Simulation summary

Crystal; Space group; Case; Functional; Remark; Result; observed
cubic AsCu4P3Zn4; P-43m, cubic; biaxial ε_∥ = -1.5%, (001) plane; DFT (PBE); -; "calculated density 6.041 g/cm3; mean NN distance 2.456 Å; minimum first-shell coordination distance d_min of Cu 2.438 Å; maximum first-shell Cu–neighbour separation r_max 3.023 Å; lattice strain Δd/d_0 of the (001) planes 1.975 %"; -
rock-salt indium monotelluride; -; -2% [001] uniaxial strain; PBE+D3(BJ); doubtful; strain energy 3.875 meV/atom; -
3R-tungsten diselenide; -; -; rev-vdW-DF2; -; volume per atom 21 Å^3/atom; WSe2 (P63/mmc): volume = 20.15 Å³/atom (diffraction)
monoclinic Mo4S5Se3; Pm, monoclinic; biaxial ε_∥ = -0.8%, (001) plane; PBE+D3(BJ); -; "strain energy 2.066 meV/atom; average in-plane stress (tensile positive) -2.107 GPa"; -
tetragonal tin; I4/mmm, tetragonal; -; PET-OMAD-S (machine-learned potential); -; "G_Hill 13.35 GPa; Hill-averaged Young's modulus 35.79 GPa; elastic tensor component C11 51.76 GPa; elastic tensor component C12 30.17 GPa; elastic tensor component C13 26.79 GPa; elastic tensor component C33 65.45 GPa"; "Sn (tetragonal, I41/amd): shear modulus = 18.4 GPa; Sn (β, I41/amd): Young's modulus = 54 GPa"
trigonal Al3NiPt; P3m1, trigonal; biaxial ε_∥ = +2%, (0001) plane; MACE-MPA-0 (machine-learned potential); -; "strain energy 9.506 meV/atom; average in-plane stress (tensile positive) 4.927 GPa"; -
ScCu2PS2; I4/mmm; on the lattice of YCu2PS2; DFT (PBEsol); -; "mean NN distance 2.462 Å; average Sc-site bond length (6 nearest neighbors) 2.712 Å"; -
Au9Ag2CuIn3; P3m1; at 8 GPa; rev-vdW-DF2; -; calculated bandgap 0.0 eV; -
double perovskite cesium sodium lanthanum chloride; -; -; PBE0@PBE; doubtful: the result may have an error that comes from the set-up or the analysis; calculated E_g^dir 9.142 eV; -
monoclinic Al2Ga2O8Sn; C2/m, monoclinic; biaxial ε_∥ = +1%, (100) plane; r2SCAN meta-GGA; -; conduction-band effective mass 0.33 m₀; -
monoclinic F2HfN2V; Pm, monoclinic; -; DFT (PBEsol); -; volume per atom 12 Å^3/atom; -
Cu2YGaS4; I-4; -; SevenNet-l3i5 (machine-learned potential); -; elastic tensor component C44 15.70 GPa; -